{"compound": "Mg2ScTi3S8", "space_group": "R-3m", "method": "HSE06", "calculated band gap [eV]": 1.45}
{"compound": "Na2Mn2TiSe6", "space_group": "C2/m", "method": "r²SCAN", "calculated band gap [eV]": 0.39}
{"compound": "SrZnP2", "space_group": "Pnma", "method": "HSE06", "calculated band gap [eV]": 0.00}
{"compound": "Ba2BiNbO6", "space_group": "R-3", "method": "HSE06", "calculated band gap [eV]": 3.15, "experimental value": "Ba2BiNbO6 (double perovskite, R-3): band gap 2.8 eV (film, 300 K, UV-vis-NIR absorption)"}
{"compound": "BaPrSn2S6", "space_group": "Pmc2_1", "method": "r²SCAN", "remark": "4f levels left out", "calculated band gap [eV]": 0.56}
{"compound": "cubic strontium manganese trioxide", "method": "HSE06", "calculated band gap [eV]": 1.90, "experimental value": "SrMnO3 (4H hexagonal perovskite, P63/mmc): band gap 2.5 eV (film, UV-Vis transmission)"}
{"compound": "AsTeAt", "space_group": "P3m1", "method": "HSE06", "calculated band gap [eV]": 1.18}
{"compound": "W2MoTe2Se4", "space_group": "P3m1", "method": "HSE06", "calculated band gap [eV]": 0.81}
{"compound": "LuCuO3", "space_group": "Pnma", "method": "HSE06", "calculated band gap [eV]": 1.70}
{"compound": "Y3ZrO6", "space_group": "R-3", "method": "HSE06", "calculated band gap [eV]": 0.45}
{"compound": "ordered InSb0.5As0.5", "space_group": "I-42d", "method": "HSE06", "calculated band gap [eV]": 0.32, "experimental value": "InSb0.5As0.5 (alloy, zinc blende, F-43m): band gap 0.11 eV (film, 5 K, magneto-infrared transmission)"}
{"compound": "Ca2NpO4", "space_group": "Pbam", "method": "HSE06", "calculated band gap [eV]": 3.55}
{"compound": "Cs3TbY2S6", "space_group": "C2/m", "method": "HSE06", "remark": "4f levels left out", "calculated band gap [eV]": 3.04}
{"compound": "Sr3Ti2O5F4", "space_group": "I4/mmm", "method": "HSE06", "calculated band gap [eV]": 3.09, "experimental value": "band gap 3.51 eV (powder, 295 K, diffuse reflectance)"}
{"compound": "BiCuGe2S6", "space_group": "C2/c", "method": "HSE06", "calculated band gap [eV]": 1.71}
{"compound": "K2ZnSi", "space_group": "Cmcm", "method": "HSE06", "calculated band gap [eV]": 0.77}